Calculated properties

DFT (PBE) gives Mg₂SrN₂ [P-3m1, trigonal] an ε(0) of 18.6.
DFT (LDA) gives CuZn2O3 [P3m1] a near-Fermi-level density of states (DOS, window half-width ≈ 0.2 eV) of 0.478 states/eV per atom.
revPBE gives Ru₇Nb₂Ta₅ [P4/mmm, tetragonal] a near-Fermi-level density of states (DOS, window half-width ≈ 0.4 eV) of 0.829 states/eV per atom.
DFT (PBEsol) gives CsGaOSe [Pmm2] (at 2 GPa) a longest O–X distance (X = first-shell neighbor) of 1.940 Å and a dilatation ΔV/V of -4.347 %.
WC predicts that In₃P₂Sb [I-4m2, tetragonal] has a K_0 of 57 GPa.
MACE-MPA-0 (machine-learned potential) predicts that PdCo₂Fe [Pmm2, orthorhombic] has a ΔE_f of 0.05 eV atom⁻¹.
DFT (PBEsol) predicts that SeMoO₆ [P4/mmm, tetragonal] (under an applied pressure of 2.5 GPa) has a near-Fermi-level density of states (DOS, window half-width ≈ 0.2 eV) of 0.439 states/eV per atom.
DFT (r2SCAN) predicts that Sn₂SiGe₃ [Cm, monoclinic] has a near-Fermi-level density of states (DOS, window half-width ≈ 0.4 eV) of 0.081 states/eV per atom.
DFT (r2SCAN) predicts that thenardite (Na₂SO₄) [Fddd, orthorhombic] (+4.5% biaxial strain parallel to (001)) (remark: doubtful) has a harmonic average of the effective mass of holes over crystal directions of 7.274 m0.
DFT (PBE) predicts that Ba3HfTi2O9 [Cmmm] (-1% uniaxial strain along [100]) has an atomic volume of 13.6 A^3/atom.
DFT (r2SCAN) gives Sn₂NiPd [Pmc2₁, orthorhombic] a near-Fermi-level density of states (DOS, window half-width ≈ 0.2 eV) of 0.276 states/eV per atom.
Measurements on PdLi2O2 (Immm) find a volume of 10.41 Å³/atom (diffraction). PET-OMat-S (machine-learned potential) gives PdLi₂O₂ [Immm, orthorhombic] an atomic volume of 10.6 A^3/atom.
MACE-MPA-0 (machine-learned potential) gives Nb2FePt3 [R-3m] (remark: not the ground state) a frequency of the lowest Γ-point optical mode (negative values denote imaginary frequencies) of -51.48 1/cm.
DFT (r2SCAN) predicts that Mo₂WTaP₄ [Amm2, orthorhombic] has an atomic volume of 14.8 A^3/atom.
DFT (PBEsol) gives ordered Hg₀.₂₅Zn₀.₇₅S [Pm, monoclinic] (under an applied pressure of 6 GPa) a frequency of the lowest Γ-point optical mode (negative values denote imaginary frequencies) of 18.12 1/cm.
DFT (PBE) predicts that YSc3InN5 [Imm2] has an atomic volume of 12.5 A^3/atom.
DFT (r2SCAN) gives B₂NP [R3m, rhombohedral] (+2% biaxial strain parallel to (0001)) an E_strain of 11.08 meV atom⁻¹ and a mean in-plane stress σ_∥ (positive = tensile) of 9.968 GPa.
rev-vdW-DF2 predicts that TaAs [I4₁md, tetragonal] has an elastic tensor component C44 of 82.37 GPa.
DFT (PBEsol) predicts that ordered In₀.₅Ga₀.₅Sb [Cm, monoclinic] (-2.4% biaxial strain parallel to (100)) has a cell parameter a of 23.39 Å, a b of 4.358 Å, a unit-cell parameter c of 7.563 Å, a ρ of 5.840 g/cm3, a mean NN distance of 2.660 Å and a shortest In–X distance (X in the first shell) of 2.755 Å.
Measurements on GeS2 (orthorhombic, Fdd2) find a density of 3.01 g/cm³. PBE+D3(BJ) gives GeS2 [P63/mmc] a ρ of 4.200 g/cm3, a mean NN distance of 2.492 Å, a cell parameter a of 3.411 Å, a unit-cell parameter c of 10.73 Å and a shortest interatomic distance involving Ge of 2.492 Å.
DFT (PBE) gives HfAl₂SrO₆ [P4/mmm, tetragonal] an elastic-constant Debye temperature T_D of 666.9 K.
Measurements on ZnO (wurtzite, P63mc) find a band gap of 3.2 eV. DFT (LDA) predicts that B1 ZnO has a calculated bandgap of 0.85 eV.
DFT (r2SCAN) gives NiLaSi₂ [Cmcm, orthorhombic] a near-Fermi-level density of states (DOS, window half-width ≈ 0.2 eV) of 0.408 states/eV per atom.
WC gives AlScGaInS₆ [R3, rhombohedral] a harmonic average of the effective mass of holes over crystal directions of 1.074 m0.
In the lab, HfO2 (monoclinic, P21/c) shows a band gap of 5.7 eV. GW (G0W0@PBE) gives tetragonal HfO₂ a calculated bandgap of 6.16 eV.
DFT (PBE) gives Hf3NbC4 [Pm-3m] (at 4 GPa) a calculated bandgap of 0.00 eV.
LDA (VWN) gives AlGa₅N₆ [Cm, monoclinic] (+4.5% biaxial strain parallel to (100)) a calculated minimum vertical band gap of 1.314 eV.
DFT (r2SCAN) gives AlIn₂As₃ [I-4m2, tetragonal] a ΔE_f of -0.46 eV atom⁻¹.
hybrid DFT (HSE06) predicts that Au₂P₃ [C2/m, monoclinic] (+1.5% uniaxial strain parallel to [001]) (remark: doubtful: the gap is so narrow that the bands may be crossed or inverted) has a calculated minimum vertical band gap of 0.566 eV.
PET-OMat-S+D3(BJ) (machine-learned potential) predicts that ordered Ga₀.₂₅Al₀.₇₅As [Amm2, orthorhombic] has an atomic volume of 22.8 A^3/atom.
DFT (PBEsol) predicts that SnTiBa₂O₆ [Amm2, orthorhombic] (+2.4% uniaxial strain parallel to [100]) has a frequency of the lowest Γ-point optical mode (negative values denote imaginary frequencies) of 93.20 1/cm, an average electronic part of the relative permittivity of 5.196 and a n_avg (long-wavelength limit, mean over directions) of 2.280.
DFT (r2SCAN) gives SmMn2Si2 [I4/mmm] (-3% biaxial strain in the (001) plane, other dimensions held) a magnetic moment per atom of 1.94 μB per atom.